First-principles data

1. InTe (I4/mcm), (101) surface, 8.1 Å film: DFT (PBEsol) calculated energy gap 0.21 eV; vs experiment: bulk InTe (I4/mcm): band gap 0.22 eV (polycrystal, optical absorption)
2. magnesium metal (Mg) (R-3m, #166), (0001) face, d_slab = 13.0 Å: PET-OMAD-S (machine-learned potential) surface energy γ 0.59 J m-2; vs experiment: Mg (P63/mmc): mean surface energy 0.79 J/m²